formula; symmetry; case; experimental value; functional; remark; result
monoclinic HfO2(-111) hydroxylated to 2.3 bridged and 2.3 terminal OH groups/nm²; -; C atom (bonded to 3 H and C) of intact adsorbed EtOH, surface coverage 0.76 nm⁻²; -; HSE06 ΔSCF on r2SCAN+rVV10 geometries; not checked against measurements; core-level C 1s binding-energy shift (relative to C bonded to 3 H and C in gaseous EtOH) -0.36 eV
RuAl(110) with a terrace Cl coverage of 1.0 nm⁻²; -; etch step *AlCl + *Cl → AlCl2(g) (the Al is an adatom, and takes Cl from the terrace), periodic surface cell, 1.00 nm² in area; -; RPBE//r2SCAN+rVV10; "not checked against measurements; a higher saddle may lie on the way; its electronic state is in doubt; r2SCAN+rVV10's magnetism here may be an artefact; the open-shell product is less sure"; Ea,overall (largest rise from any state to a later one, incl. desorption) 2.78 eV
α-quartz SiO2; No. 154; carbon replacing silicon adjacent to germanium replacing silicon (C_Si–Ge_Si), charge -1, spin 1/2, about C1 symmetry, nucleus: O with 1 C at 1.40 Å and 1 Si at 1.62 Å, 4.07 Å from the atom with the most spin; -; HSE06; this charge is never the stable one; "isotropic part of the ¹⁷O hyperfine tensor -16.0 MHz; ¹⁷O anisotropic hfi parameter (A∥ − a)/2 -3.10 MHz; electric quadrupole interaction constant eQV_zz/h of O-17 -9.72 MHz; electric field gradient asymmetry parameter 0.38; Voronoi spin population of the atom 0.018 electrons; spin-up minus spin-down s occupation in the atom's PAW sphere 0.002 electrons"
underdense amorphous InGaZnO4 of density 4.75 g/cm³; -; "O atom (bonded to 1 In, 1 Ga and 1 Zn; 3.89 Å from the defect) at interstitial H (charge -1; as a hydroxyl; nearest metals Zn at 2.4 Å, In at 2.7 Å, In at 2.8 Å, Zn at 2.9 Å and In at 2.9 Å)"; -; LAK on r2SCAN geometries; "such values missed their lab check; a learned potential made the glass; metals trap two of the electrons, and in HSE06 such forms are almost never as stable as charge +1; includes a lasting rearrangement of the glass"; electric quadrupole coupling constant C_Q of the O-17 nucleus 4.26 MHz
amorphous 4:2:3 indium-gallium-zinc oxide; -; "O atom (neighbours Zn at 1.89 Å (which has 4 O), In at 2.07 Å (4 O), In at 2.15 Å (6 O); 2.56 Å from the defect) at interstitial H (charge -1; as H on metal; nearest metals In at 1.8 Å, In at 2.0 Å, Ga at 2.8 Å, Zn at 3.3 Å and Zn at 3.4 Å)"; -; LAK ΔSCF on r2SCAN geometries; "not checked against measurements; a learned potential made the glass; usually not the lowest form at this charge; includes a lasting rearrangement of the glass; without the cell's charged background, about 0.2 eV higher per unit of positive charge"; ΔBE(O 1s) relative to the O mean in the defect-free film -0.42 eV
porous organosilicate glass (SiCOH) with two methyl groups to three Si (modelled as Si27C18O45H54); -; reaction Si-O + HBr → Si-Br + H-O of one molecule with one Si-O bond, at one 1.64 Å bond picked for a low transition state, with the attacked Si bonded to 3 O and 1 C, and the leaving O to 2 Si at an angle of 133° to the bond; -; transition-state theory on r2SCAN+rVV10; "not checked against measurements; the glass is a bond-switching model; rough, as the saddle's unstable mode wasn't resolved; no tunnelling or back reaction"; log10 prefactor (s⁻¹, incl. ZPE term, 900 °C) 11.5
γ-AlTi; -; -; formation enthalpy -72.7 kJ/mol; optB88-vdW//rev-vdW-DF2 in VASP; -; E_f -0.42 eV/atom
gas-phase reaction Pt(CH2CHCH2)2 → Pt + CH2CHCH2CH2CHCH2; -; -; -; r2SCAN-D4//PBE0-D3(BJ); "the same calculation in ωB97M-V missed its lab check on main-group barriers; the saddle lies below the separated products; the products need a change of spin"; ΔH‡ at 298 K for one step 213.9 kJ mol⁻¹
Li2AuGa intermetallic; No. 216; (110) single crystal, transport along [1-10], fully diffuse surface scattering (p = 0); -; r2SCAN + a Boltzmann size-effect model; "not checked against measurements; its bulk resistivity comes from a calculation that missed its lab check"; "square-wire resistivity at 295 K and 5 nm linewidth 26.3 uOhm cm; square-wire resistivity at 295 K and 10 nm linewidth 17.1 uOhm cm; square-wire resistivity at 295 K and 20 nm linewidth 12.6 uOhm cm"
Bi substitutional at the Se site of freestanding single-layer 2H-MoSe2; -; -; -; rev-vdW-DF2; not checked against measurements; neutral formation energy referenced to solid Bi and solid Se 2.17 eV
bare Ru(0001) surface; -; "reaction MoCl5 → MoCl4* + Cl* at a full inhibitor layer of 3-hexyne (bound by hexyne → C6H9* + ½ H2; 3.2 per nm²), A = 1.57 nm², P = 10 Pa"; -; transition-state theory on r2SCAN+rVV10; "not checked against measurements; a product has no bond to the surface, and might desorb; an unconfirmed saddle; each molecule is taken to wait as the bound ion; with estimated vibrations"; log10(k_−1/s⁻¹) for the reverse step at 400 °C 6.6
polar orthorhombic (Pca21) ZrO2 with Ti on 6.25% of the cation sites; -; (001) film at +1% biaxial strain, one quasi-random Zr30Ti2O64 cell, single domain, axis 1 the long one and 3 along the polarization as counted from fluorite; -; PBEsol; not checked against measurements; "stress-form piezoelectric constant (e33) -2.15 C/m²; stress-form piezoelectric constant (e31) -3.05 C/m²; stress-form piezoelectric constant (e32) -2.39 C/m²; stress-form piezoelectric constant (e15) -0.56 C/m²; stress-form piezoelectric constant (e24) 0.66 C/m²"
gas-phase reaction SiMe3(hmds) → SiMe3 + hmds; -; hmds: bis(trimethylsilyl)amido; -; ωB97M(2)//PBE0-D3(BJ); not checked against measurements; bond dissociation enthalpy at 298 K 462.8 kJ mol⁻¹
Ga-Zn-O in the amorphous phase (Ga:Zn at. ratio 1:1); -; "O atom (bonded to 2 Ga and 1 Zn; 2.86 Å from the defect) at interstitial H (charge +1; as a hydroxyl; nearest metals Ga at 2.4 Å, Ga at 2.5 Å, Ga at 2.5 Å, Zn at 2.6 Å and Zn at 2.7 Å)"; -; r2SCAN; "such values missed their lab check; a learned potential made the glass"; "electric quadrupole coupling constant C_Q of the O-17 nucleus 5.57 MHz; quadrupolar asymmetry parameter ηQ 0.72"
gas-phase reaction SnCl3(NHiPr) → SnHCl3 + HN=CMe2; -; -; -; r2SCAN-D4//PBE0-D3(BJ); not checked against measurements; reaction enthalpy ΔHr at T = 298 K 88.8 kJ mol⁻¹
periclase (MgO); -; boron replacing magnesium (B_Mg), 1E20 defects/cm3 of charge -1, B relaxes away from the ideal site, phonon scattering by carriers not included; -; HSE06 (partly with r2SCAN force constants) + T-matrix and Boltzmann transport; the same calculation in r2SCAN missed its lab check on dopants that give free carriers; κL (300 K, defect mass perturbation only) 52.4 W/(m·K)
joint attack of aqueous HF and H3O⁺ on cluster-modeled low-k organosilicate (Si(CH3)2(OH)-OH) with Si-O bond rupture; -; with 3 extra waters treated explicitly, 1 mol L⁻¹ preassembled etchant, direct pathway involving no adduct; -; LC-ωPBE-D3(BJ)/SMD//B3LYP-D4; this method missed its lab check; "free energy of activation ΔG_act (25 °C, max. rise from reactants or any prior minimum) 62.1 kJ mol⁻¹; log10 k (Eyring, per bond, k in s⁻¹, 25 °C, 1 M preassociated etchant) 1.9"
AlN(10-10) fully covered with Al–NH2 and N–H groups (one adsorbate per top-layer Al or N); -; "band of the rock of CH3 bonded to C (mixed with the rock of CH3 bonded to N; the highest in wavenumber of 3 such; 3 modes per cell) at the reacting site after the step N-H* + Hf(NEtMe)4 → N-Hf(NEtMe)3* + HNEtMe, computational cell 0.9 nm² in area"; -; rev-vdW-DF2; "not checked against measurements; the product may have lower forms"; IR intensity per cell with the field normal to the surface 2.3 km/mol
single Ir atom adsorbed at an A-type, square-microfaceted step of Rh(111); -; -; -; transition-state theory on PBEsol; "the same calculation in r2SCAN+rVV10 missed its lab check on barriers; the adatom is metastable, as it's lower once it enters or rearranges the surface"; "hopping rate per path for step descent at 25 °C 0.15 s⁻¹; hopping rate per path for step descent at 100 °C 66 s⁻¹; hopping rate per path for step descent at 250 °C 66000 s⁻¹; hopping rate per path for step descent at 400 °C 3e+06 s⁻¹"
gas-phase reaction Ga(dmp) → Ga + dmp; -; dmp: 3-dimethylaminopropyl; -; PBE0-D3(BJ); -; "Ga-C bond length to the leaving ligand in the reactant 2.073 Å; Ga-N bond length to the leaving ligand in the reactant 2.368 Å; total Wiberg-Mayer bond order to the leaving ligand 1.20; total Bader charge of the departing ligand in the reactant complex -0.47 e; vertical bond dissociation energy, electronic energy only 337 kJ mol⁻¹"
4H-SiC; No. 186; aluminum replacing silicon (Al_Si), 4H polytype, charge 0, spin 1/2, on the hexagonal site of Si, about C1 symmetry, nucleus: C with 3 Si at 1.85 to 1.86 Å and 1 Al at 2.01 Å, with the most spin; -; r2SCAN on HSE06 geometries; "the cell is far too small for this state; sensitive to the k-mesh; rough, as it's sensitive to the k-mesh; in a test radical the isotropic part was over 25% off the all-electron value"; "isotropic ¹³C hyperfine coupling constant 10.6 MHz; ¹³C anisotropic hyperfine parameter b (A∥ = a + 2b) 8.66 MHz"
WOI3; No. 58; -; -; optB88-vdW//rev-vdW-DF2; "open d shells are described poorly without a U; only collinear orders in a small cell were searched"; "total magnetic moment per formula unit 0.00 μB; maximum local magnetic moment 0.67 μB"
interstitial Cu in Si-rich a-SiN:H (13 at.% H); -; EF = E_CBM − Eg/2; -; DD-PBE0 on r2SCAN geometries; "not checked against measurements; the glass is a bond-switching model"; lowest-energy charge state 1 e
diamond-cubic Ge; Fd-3m; Mo on Ge's site, net spin 2 μB at charge 0 and 1 μB at charge -1; -; DD-r2SCAN + one-dimensional multiphonon theory with HSE06 coupling; "the spin is unsure; one charge would lose its carrier to a band; other routes probably dominate; such values missed their lab check badly, and real capture can be far faster"; direct nonradiative multiphonon electron capture cross section at T = 300 K, initial charge state 0 3.1e-20 cm²